DFT results

According to r2SCAN, triclinic CuAs4Br in P-1, no. 2 has a volume of 25 Å³ per atom.
According to HSE06, cubic hafnium dioxide in Fm-3m, no. 225 has a volume of 11 Å³ per atom. In the lab, it shows a volume of 11.15 Å³/atom (diffraction).